Computed values

Within r2SCAN, a (010)-oriented Ti3SnO8 surface in Cmmm, #65 is found to have a surface energy per unit area of 0.72 J/m².

Within r2SCAN, defect chalcopyrite ZnGa2Se4 is found to have a bulk elastic modulus of 44 GPa. Measurements on ZnGa2Se4 (defect stannite, I-42m) find a bulk modulus of 47 GPa (powder, 300 K, high-pressure X-ray diffraction).

CaAg4Ga2 in P42/mnm, #136 was studied in r2SCAN, where its line resistivity at 8 nm linewidth and 300 K (square cross-section, r2SCAN with any spin-orbit coupling correction) equals 27.7 μΩ·cm, its electron transport relaxation time τ_tr at 300 K (Drude model, r2SCAN, incl. any SOC correction) equals 10.7 fs, its phonon contribution to the resistivity at 77 K from Ziman's formula with the r2SCAN functional and any spin-orbit coupling (SOC) correction equals 3.27 μΩ·cm, its plasma frequency (r2SCAN, with any SOC correction) equals 5.28 eV, its r2SCAN phonon-limited temperature coefficient of resistivity α at 300 K with any correction for spin-orbit coupling equals 0.347 % per K and its ratio of the largest to the smallest principal resistivity equals 1.08.

Cu2MnAlSe4 in I-4 was studied in r2SCAN, where its density ρ equals 4.96 g cm⁻³, its decomposition energy (negative if stable) equals 7 meV per atom, its crystal binding energy relative to isolated atoms equals 3.75 eV per atom and its density of states at the Fermi energy equals 0.40 per eV per atom.

ZrTe4 in P21/m, #11 was studied in r²SCAN+rVV10, where its net magnetic moment μ equals 0.00 μ_B/atom.

Rh6Zn5Ga in C2/m (spin-orbit: if heavy) was studied in r2SCAN, where its line resistivity at 8 nm linewidth and 300 K (square cross-section, r2SCAN with any spin-orbit coupling correction) equals 15.4 μΩ·cm.

olivine LiMgPO4 was studied in the Bethe-Salpeter equation for an X-ray absorption spectrum (on r²SCAN's bands) (remark: at one of O's 3 sites), where its Bethe–Salpeter O 1s photoabsorption cross section at the lowest-energy peak equals 2.58 Mb.

The (11-20) surface of Nb2Ni3Ga in P63/mmc was studied in r2SCAN, where its WF equals 4.53 eV.

EuTm2O4 in Pnma, #62 was studied in HSE06 (remark: 4f levels left out), where its calculated minimum direct band gap equals 2.05 eV.

Within HSE06 with independent particles, at 589 nm, NaGaO2 in R-3m, #166 (wavelength: 589) is found to have an index of refraction at λ = 589 nm (HSE06, if hν is below the direct bandgap) of 1.77 and a Δn at 589 nm (HSE06 bands, for hν < direct E_g) of 0.068.

Within r²SCAN+rVV10, La2PtO4 in I4/mmm is found to have a mean atomic volume of 14.8 Å³/atom.

Within MPB, on r²SCAN with the gap of HSE06, La5AlSi2O13 in Pm is found to have a shortest anomalous-dispersion wavelength λ_min of a waveguide of 565 nm.

Within r²SCANh, BiInTe in P-3m1, #164 is found to have a calculated minimum direct band gap of 0.20 eV, a density ρ of 6.58 g cm⁻³ and a decomposition energy (negative if stable) of 27 meV per atom.

chalcopyrite BeSiAs2 was studied in strained cells' levels (r²SCAN, without spin-orbit coupling), where its hole deformation potential equals 2.3 eV.

2H-TaSe2 in P63/mmc was studied in rev-vdW-DF2, where its calculated band gap E_g equals 0.00 eV. Experimentally, TaSe2 (P63/mmc) has a band gap of 0 eV (2H, a metal, no gap).

Sr3Ta2O8 in C2/c, #15 was studied in HSE06, where its mean atomic volume equals 15.3 Å³/atom.

a (10-11)-oriented Ag3BiMg2O6 surface in R-3c, #167 was studied in r2SCAN (remark: may be polar), where its surface energy per unit area equals 1.17 J/m².

Zn2SiO4 in I-42d, #122 was studied in r2SCAN (remark: without LO-TO splitting), where its highest Γ-point phonon frequency equals 925 cm⁻¹.

ZnTe in F-43m, #216 (temperature: 300) was studied in HSE06, where its lattice thermal cond. κ_latt ∥ c (T = 300 K, HSE06, Boltzmann eq.) equals 17.29 W/mK. When it is measured, the thermal conductivity is 18 W/(m K) (300 K).

stannite-type Cu2ZnSnS4 was studied in HSE06 with spin-orbit coupling where it matters, at 300 K, where its electron density-of-states effective mass (HSE06) equals 0.18 m_e.

Within r²SCAN+rVV10, γ-Er2Si2O7 is found to have a density ρ of 6.08 g cm⁻³ and a decomposition energy (negative if stable) of -24 meV per atom. Experiment gives it a density of 5.85 g/cm³ (directly measured density).

NaBiTe2 in R-3m was studied in perturbation theory (r²SCAN), where its high-frequency dielectric constant used as input to AMSET equals 12.0.

Within r2SCAN, Y5GeSi2 in I4/mcm, #140 is found to have a net magnetic moment μ of 0.10 μ_B/atom.

Within HSEsol, AgZn2InTe4 in I-4, #82 is found to have a ΔE_f of -0.47 eV per atom.